First-principles data

[SevenNet-l3i5 (machine-learned potential)] Li2ZnGeTe4 in I-42m: lowest optical phonon at the zone centre (negative if imaginary) = 49.39 cm⁻¹
[PET-OMat-S (machine-learned potential)] Y2MnPt9 in I4/mmm (remark: not the ground state): shear modulus (Hill average) = 33.53 GPa, Young's modulus (Hill average) = 94.10 GPa, elastic constant C11 = 236.2 GPa, elastic constant C12 = 113.4 GPa, elastic constant C13 = 131.6 GPa, elastic constant C33 = 230.9 GPa
[PET-OMat-S (machine-learned potential)] Sc4RuIr in I422, pressurized to 4 GPa: volume = 19.4 Å³ per atom
[DFT (PBEsol)] MnNi6Cd in P4/mmm: density = 9.310 g/cm³, mean distance to the nearest neighbour = 2.480 Å, lattice constant a = 5.130 Å, lattice constant c = 3.520 Å, mean distance from the Cd site to its 12 nearest neighbours = 2.584 Å
[MS-B86bl] LaPt2Al2 in P4/nmm: density of states within about 0.2 eV of the Fermi level = 0.772 states/eV per atom
[DFT (r2SCAN)] Cu2CdSnTe4 in I-42m, uniaxial strain ε = +2% along [110]: mean transverse strain = -0.597 %
[hybrid DFT (HSE06)] Pb3Sn2SSe4 in R3m: theoretical smallest direct gap = 0.351 eV
[DFT (r2SCAN)] Mo2ZrTiSi4 in Pm: volume = 15.0 Å³ per atom
[DFT (PBEsol)] HfIrNi in Cmcm: lowest optical phonon at the zone centre (negative if imaginary) = 81.48 cm⁻¹
[DFT-LDA] CuAu-ordered InGaP2 in P-4m2, (001) biaxial strain, ε = -2.4%: mean electron mass = 0.08 electron masses [experiment: InGaP2 (alloy, F-43m): electron mass = 0.092 m_e (film, optically detected cyclotron resonance)]
[DFT (r2SCAN)] Mn2FePt9 in P-3m1: net moment = 1.18 μB per atom
[GW (G0W0@PBEsol)] Ga2AlPAs2 in Imm2, -1% biaxial strain in the (010) plane: theoretical band gap = 1.78 eV
[DFT (r2SCAN)] Ir7Zn in Fm-3m: volume = 14.1 Å³ per atom
[SevenNet-l3i5 (machine-learned potential)] Ba3Mn2O7 in Imm2 (remark: doubtful; without LO-TO splitting): top optical phonon = 470 cm⁻¹
[DFT-LDA] H2Hg2O3 in P-3m1: theoretical band gap = 0.00 eV
[DFT (r2SCAN)] Na2SrBe2F8 in R-3m, +1.2% shear strain between [11-20] and [1-100]: energy relative to the unstrained cell = -6.755 meV/atom, shear stress = 0.196 GPa
[r2SCAN+rVV10] C4H12Br4FeP in F-43m: largest spin moment on one atom = 3.860 μB
[DFT (PBEsol)] Sr2RuAuZn6 in C2/m: energy of formation = -0.16 eV per atom
[r2SCAN+rVV10] PbSrPBr in R3m: onset of strong absorption (10 per μm) = 2.557 eV, reflectance at 589 nm = 27.23 %, refractive index at 589 nm = 3.180, extinction coefficient at 589 nm = 0.086, refractive index at 193 nm = 0.977, extinction coefficient at 193 nm = 1.961
[MACE-MPA-0 (machine-learned potential)] Ca2CdPBi in Cmc21: energy of formation = -0.77 eV per atom
[vdW-DF3-opt1] Bi2Sn3Sb6 in R3m, pressurized to 0.5 GPa: density of states within about 0.4 eV of the Fermi level = 0.397 states/eV per atom
[r2SCAN+rVV10] InBN2 in C2/m: mean distance from the In site to its 3 nearest neighbours = 2.103 Å
[hybrid DFT (HSE06)] Re3Ir in Pm-3m, (001) biaxial strain, ε = -2%: theoretical band gap = 0.00 eV
[DFT (r2SCAN)] SbB4N5 in I-4: mean electron mass = 0.57 electron masses
[TASK] ZrMnGaC in P-6m2: net moment = 0.64 μB per atom
[BEEF-vdW] Nb3VSe10 in Pm (remark: doubtful: the gap is so narrow that the bands may be crossed or inverted): theoretical band gap = 0.02 eV
[DFT (PBEsol)] Mn3P in I-4, uniaxial strain ε = -0.8% along [001]: density of states within about 0.4 eV of the Fermi level = 1.163 states/eV per atom, spin polarisation near the Fermi level = -0.56 %, largest spin moment on one atom = 0.830 μB, energy relative to the unstrained cell = 0.653 meV/atom, uniaxial stress, positive in tension = -2.932 GPa
[DFT (PBEsol)] Co4Ge in C2/c: volume = 10.9 Å³ per atom
[HSE03] Mg4Sb2N in I4/mmm, at the lattice parameters of Mg4Bi2N: density of states within about 0.2 eV of the Fermi level = 0.342 states/eV per atom
[DFT (PBEsol)] 2H-zinc selenide, uniaxial strain ε = -2.25% along [1-100]: mean electron mass = 0.10 electron masses [experiment: unstrained ZnSe (zincblende, F-43m): electron mass = 0.14 m_e]
[HSE12s] CN in Pnnm, pressurized to 4 GPa (remark: doubtful: the k-points may have missed a band edge, or a crossing of bands): mean electron mass = 1.02 electron masses
[rVV10] V2Sn2S7Se in P3m1: energy of formation = -0.63 eV per atom